- C1 Hf1 S1 Sc1 [P3̄m1]: r²SCAN colour CIELAB (L*) 65, colour CIELAB (a*) 3, colour CIELAB (b*) -2, colour CIELAB (C*) 3
- N4 Sc1 Zr5 [C2/m]: r²SCAN mean Bader charge (Sc) 1.75 e, mean Bader charge (Zr) 1.22 e, mean Bader charge (N) -1.97 e
- Co1 O8 P2 Sb1 [P1̄]: HSE06 computed least direct gap 3.15 eV, computed band gap with spin-orbit coupling 3.05 eV
- Na2 O8 P2 V1 [P4bm]: r²SCAN+U volume 12.8 Å³ per atom [experiment: Na2 O8 P2 V1 (P21/c): volume 12.26 Å³/atom (diffraction)]
- KN5 [Pnma]: r²SCAN electron mass (along a) 8.5 m_e, electron mass (along b) 13 m_e, electron mass (along c) 16 m_e
- Pd5 Sb1 Se1 [P4/mmm]: r²SCAN shear modulus 26.9 GPa, Young's modulus 75.7 GPa, Poisson ratio 0.41, density 10.3 g/cm³, hydrostatic bulk modulus 138 GPa, universal anisotropy index 1.4
- InVO4 [C2/m]: r²SCAN electrons per atom (filled shells, O 2p) 4.8, band centre from the valence band top (filled shells, O 2p) -2.57 eV
- Co1 Mn4 N2 Zn1 [P6̄m2]: r²SCAN volume 11.3 Å³ per atom
- Au1 Fe4 Ti1 [F4̄3m]: r²SCAN interband ε2 (3 eV) 15, interband ε2 (5 eV) 6.9
- H13 N3 O8 S2 [C2]: r²SCAN+rVV10 gap slope with pressure 194 meV/GPa, computed gap slope with log volume -4.32 eV, computed least direct gap slope with log volume -4.51 eV, hydrostatic bulk modulus 22.3 GPa
- double perovskite Sr₂CdTeO₆: HSE06 computed band gap 3.53 eV [experiment: band gap 3.8 eV (powder, diffuse reflectance)]
- In2 Mg4 Sr3 [C2/m]: r²SCAN electrons outside the atoms per formula unit 0.30
- As1 B3 La4 Rh12 [Im3̄m]: r²SCAN reflectance (450 nm) 47 %, reflectance (550 nm) 50 %, reflectance (633 nm) 54 %, reflectance (650 nm) 54 %
- As2 Cs1 O8 Pu1 [P3̄]: r²SCAN shifted to the HSE06 gap computed onset above band gap 0.09 eV, onset of direct absorption at 10 per μm 3.45 eV, direct absorption at 589 nm 0.00 per μm, efficiency of an ideal solar cell 0.5 μm thick by direct absorption 6.0 %
- Na1 Nb1 O3 [Pm3̄m]: r²SCAN shifted to the HSE06 gap refractive index at long wavelengths 2.19, electronic permittivity 4.81, refractive index at 589 nm 2.29, Abbe number 16, onset of direct absorption at 1 per μm 3.83 eV, computed onset above band gap 0.85 eV
- Cr2 V3 [I4/mmm]: r²SCAN mean interband ε2 from 800 to 2500 nm 19
- Al1 Au1 S2 [Cmme]: r²SCAN+rVV10 volume 22.6 Å³ per atom
- α-N [Pa-3]: r²SCAN+rVV10 computed least direct gap 8.01 eV [experiment: N2 (Pa-3): optical gap 8.5 eV (film, 6 K, VUV absorption)]
- As1 La3 Te2 [P3̄m1]: r²SCAN+rVV10 shear modulus 33.4 GPa, Young's modulus 85.4 GPa, Poisson ratio 0.28, density 6.41 g/cm³, hydrostatic bulk modulus 63.9 GPa, universal anisotropy index 2.4
- Ga2 Si1 Sr3 [Pnma]: r²SCAN states at the Fermi level 0.59 per eV per atom
- LiInGeO4 [Pnma]: r²SCAN shear modulus 56.9 GPa, Young's modulus 144 GPa, Poisson ratio 0.27, density 5.25 g/cm³, hydrostatic bulk modulus 104 GPa, universal anisotropy index 0.11
- Au2 Hf2 Zn15 [R3̄m]: r²SCAN nearest neighbours (Zn–Zn) 2.44 Å, nearest neighbours (Au–Zn) 2.62 Å, nearest neighbours (Hf–Au) 2.94 Å
- Mg1 S4 Sc3 [I4/mmm]: r²SCAN interband ε2 (0.5 eV) 5.7, interband ε2 (0.75 eV) 29, interband ε2 (1 eV) 25, interband ε2 (1.25 eV) 7.7, interband ε2 (1.5 eV) 4.2, interband ε2 (2 eV) 2.0
- Pd15 Sb1 Sn4 [P4/mmm]: r²SCAN interband ε2 (3 eV) 12, interband ε2 (5 eV) 6.2